DSH run on Ta2MgO6 [P4_2/mnm], carbon at the oxygen position (site 1 of 2), 1 in every 24 substituted finished: calculated largest spacing between adjacent energy levels near the Fermi level = 2.681 eV, calculated electronic gap between occupied and empty levels = 2.681 eV, total spin moment per cell = 2 μ_B, maximum spin magnetic moment on a single atom = 1.099 μ_B [lab value: undoped Ta2MgO6 (P42/mnm): band gap = 4.28 eV (absorption edge in optical transmission)]
GGA-PBEsol run on Ni2RhFe (100) [I4/mmm], slab thickness = 5.3 Å finished: workfunction = 4.82 eV
TM run on Sc4AsSe3 [I4/mmm] finished: mean density of states in a window of roughly ±0.4 eV centred on EF = 0.504 states/eV per atom
GGA-PBEsol run on Ga6PAs2Sb3 [Cm] finished: volume per atom = 25.0 Å³/atom
r²SCAN run on Cu4W [Pm], neutral oxygen in an interstitial position, supercell size: 30 atoms finished: maximum atomic displacement in the host lattice = 2.077 Å
MS0 run on Sn6Te4Se [C2] (remark: doubtful: it includes the strain energy of another functional's geometry) finished: formation energy = -0.11 eV/atom
DFT-LDA run on AlNaSi (100) [P4/nmm], slab thickness = 10.3 Å finished: mean density of states in a window of roughly ±0.2 eV centred on EF = 0.179 states/eV per atom
HSE run on Co2N (100) [Pnnm], slab thickness = 10.6 Å finished: workfunction = 4.64 eV
optB88-vdW run on MgScIr2Ga2 [P-3m1], (11-20) surface, 4.3 Å film (remark: doubtful) finished: mean density of states in a window of roughly ±0.2 eV centred on EF = 0.536 states/eV per atom
GGA-PBEsol run on Mo5W2 [I4/mmm], neutral molybdenum-site vacancy (next to 8 W), supercell size: 35 atoms finished: mean density of states in a window of roughly ±0.4 eV centred on EF = 0.601 states/eV per atom
r²SCAN run on GaAgCa2N (001) [P2_1/m], slab thickness = 7.4 Å finished: mean density of states in a window of roughly ±0.2 eV centred on EF = 0.289 states/eV per atom
GGA-PBEsol run on MgCoB [P4/nmm], (101) surface, 11.9 Å film finished: workfunction = 4.77 eV
PET-OMAD-S (machine-learned potential) run on Ga2Mg4Sr (100) [Cmmm], slab thickness = 11.3 Å finished: surface energy = 0.80 J m⁻²
r²SCAN run on hexagonal SrNiO3 [P63/mmc] (remark: doubtful: the cell is unstable against strain in DFT) finished: elastic tensor component C11 = 192.4 GPa, elastic tensor component C12 = 63.42 GPa, elastic tensor component C13 = 40.74 GPa, elastic tensor component C33 = 290.1 GPa, elastic tensor component C44 = -15.14 GPa
r²SCAN run on CuSO4, sheet finished: ionization potential (IP) = 7.75 eV
PBEsol+SOC run on FeRuSrO6 (11-20) [P312], slab thickness = 5.0 Å (remark: doubtful: it includes the strain energy of another functional's geometry) finished: surface energy = 0.56 J m⁻²
HSE06+D3(BJ) run on BaH5O3Br [P4/nmm], S substituting for Br, 1 in 4 finished: calculated largest spacing between adjacent energy levels near the Fermi level = 3.471 eV, calculated electronic gap between occupied and empty levels = 1.779 eV, total spin moment per cell = 1 μ_B, maximum spin magnetic moment on a single atom = 0.867 μ_B
HSEsol+SOC run on CuGe (10-10) [P6_3/mmc], slab thickness = 13.1 Å finished: mean density of states in a window of roughly ±0.2 eV centred on EF = 0.359 states/eV per atom
r²SCAN run on SnGeSi4N8 [I-4], neutral Si-on-N antisite (next to 2 Si), 28-atom cell, from the pure elements finished: defect formation enthalpy ΔHf = 7.10 eV
HISS run on ordered PbSe0.5Te0.5 (101) [I4_1/amd], slab thickness = 11.2 Å finished: conduction band minimum below the vacuum level = 3.55 eV
SevenNet-l3i5 (machine-learned potential) run on Pd2Cu13 [P-1], Pt substituting for Pd, 1 in 4 finished: substitution energy = -0.17 eV
HSE run on HgBa2O2Br2 [C2/m], tellurium at the bromine position, 1 in every 8 substituted finished: lattice parameter a = 12.22 Å, lattice parameter b = 4.339 Å, cell length c = 8.380 Å, mean dopant–neighbour distance over the 18 closest atoms = 3.892 Å, relative change in mean atomic volume = 1.500 %
HSE12 run on Sn3Ir2 (110) [C2/c], slab thickness = 10.3 Å (remark: doubtful: it includes the strain energy of another functional's geometry) finished: surface energy = 1.38 J m⁻²
r²SCAN run on TiFe6Sn6 [P6/mmm], In substituting for Sn (site 1 of 3), 1 in 18 (remark: not the ground state) finished: mean density of states in a window of roughly ±0.4 eV centred on EF = 0.456 states/eV per atom, spin polarization near EF = -23.06 %, total spin moment per cell = 46.58 μ_B, maximum spin magnetic moment on a single atom = 2.672 μ_B
TASK run on LaCsTe2 [P6_3/mmc], bismuth at the tellurium position, with 6.25% bismuth finished: total spin moment per cell = 1 μ_B, maximum spin magnetic moment on a single atom = 0.349 μ_B
WC run on Fe4Mn3 [Fmm2] (remark: doubtful: it includes the strain energy of another functional's geometry) finished: formation energy = 0.06 eV/atom
PET-MAD-S 1.6 (machine-learned potential) run on AlAuNb [I4mm] finished: elastic tensor component C44 = 90.16 GPa, VRH Poisson's ratio = 0.340, aggregate compressional wave velocity VP = 4.534 km s⁻¹, polycrystalline shear wave velocity = 2.235 km s⁻¹, θD from the mean sound velocity = 292.6 K
r2SCAN+SOC run on A15 PtNb3 [Pm-3n], tungsten at the platinum position, 1 in every 8 substituted finished: mean density of states in a window of roughly ±0.4 eV centred on EF = 0.916 states/eV per atom
PBEsol+DMFT run on NiCuSrP2 (100) [I-4m2], slab thickness = 6.0 Å finished: calculated VBM–CBM gap = 0.00 eV
DFT-LDA run on In2AlGaSSe3 [Pm] finished: CBM effective mass = 0.15 m0
revPBE0 run on chalcopyrite AlAgSe2 [I-42d] finished: calculated largest spacing between adjacent energy levels near the Fermi level = 3.052 eV, calculated electronic gap between occupied and empty levels = 3.052 eV [lab value: band gap = 2.55 eV (chalcopyrite)]
vdW-DF-cx run on CuAgScY (110) [P4mm], slab thickness = 7.2 Å (remark: doubtful: it includes the strain energy of another functional's geometry) finished: surface energy = 1.48 J m⁻²